Simulation summary

Crystal, Symmetry, Case, Theory, Remark, Result, observed
TiNiPd2, P4/mmm, -, DFT (r2SCAN), -, electronic DOS in a window of about ±0.4 eV centered on the Fermi energy 0.767 states/eV per atom; max. Γ phonon freq. (computed cell) 257.2 cm-1; mixing enthalpy with respect to Pm-3m TiNi3 and Pm-3m TiPd3 39.72 meV per atom, -
AuSn2, "R-3m, #166", -, DFT-PBEsol, -, ΔHf -0.15 eV atom⁻¹, AuSn2 (Pbca): formation enthalpy -10.14 kcal/mol (298.15 K)
Rb3CdH5, "I4/mcm, #140", +2.4% biaxial strain parallel to (001), DFT (r2SCAN), -, volume per atom 22.0 Å³/atom, -
Cs2K2Cd4AsP3, "Cm, #8", pressurized to 2 GPa, hybrid DFT (HSE06), -, longest Cd bond length in the first coordination shell 2.593 angstrom; volumetric strain -6.499 %, -
Ca2PdAu, "Fm-3m, #225", +0.5% biaxial strain parallel to (110), DFT-PBEsol, without LO-TO splitting, highest Γ-point phonon frequency 215 cm-1, -
In2AlBAs4, "Amm2, #38", pressurized to 4 GPa, DFT-PBEsol, -, lowest optical-branch frequency at the BZ center (negative for an imaginary mode) 34.85 cm-1, -
Ca2Au3, P-3m1, -, PET-MAD-S 1.6 (machine-learned potential), -, lowest optical-branch frequency at the BZ center (negative for an imaginary mode) 32.47 cm-1, -
Mg2CuGaSe4, I-42m, +2.4% uniaxial strain along [110], DFT-PBEsol, -, computed VBM–CBM gap 0.87 eV, -
Ta2VCo2Cu, "C2/m, #12", -, hybrid DFT (HSE06), -, K0 237 GPa, -
CuHf2Sb3, P-4m2, -, hybrid DFT (HSE06), -, volume per atom 21.7 Å³/atom, volume 22.03 Å³/atom (diffraction)
Cs3KLi2P2, "Pm, #6", [001]–[010] shear strain: +1.12%, DFT (r2SCAN), -, computed Eg^dir 1.429 eV, -
Ba4H4At3Cl, I4mm, -, DD-RSH-CAM, -, computed Eg^dir 4.725 eV, -
β-aluminium titanate, -, "+2% [001] uniaxial strain, lateral dimensions fixed", vdW-DF3-opt2, -, computed VBM–CBM gap 3.05 eV, -
CaLaIrCu, Amm2, -, hybrid DFT (HSE06), -, K0 62 GPa, -
MgZr2N, "C2/m, #12", -, HISS, doubtful, volume per atom 17.8 Å³/atom, -
Ca3GaO, "Pm-3m, #221", +1.6% biaxial strain parallel to (001), DFT (LDA), "doubtful: the k-mesh, or the interpolation on it, may be too coarse; without LO-TO splitting", highest Γ-point phonon frequency 371 cm-1, -
ReIn, "P6/mmm, #191", fixed MnIn cell, HISS, without LO-TO splitting, highest Γ-point phonon frequency 181 cm-1, -
NaTlS2, "P-6m2, #187", -, DFT-PBEsol, -, ΔHf -0.47 eV atom⁻¹, -
Cs2SCl4Br2, "I4/mmm, #139", -, hybrid DFT (HSE06), -, electron band mass 0.65 m₀, -
LaNiSiN, "P4/nmm, #129", -, DFT (LDA), -, ΔHf -1.26 eV atom⁻¹, -
Hf2MnIr, "Fm-3m, #225", -, r²SCAN-L, doubtful, mean Fermi speed 3.645 10⁵ m/s, -
HfZrTiTe5S, "P1, #1", -, optB86b-vdW, doubtful: it includes the strain energy of another functional's geometry, ΔHf -0.93 eV atom⁻¹, -
Ge2BiSbSe5, "Cm, #8", +0.5% strain applied along the [100] axis, hybrid DFT (HSE06), -, volume per atom 27.6 Å³/atom, -
InGa3PAs3, "Pmm2, #25", -, GW (G0W0@HSE06), -, computed Eg^dir 1.491 eV, -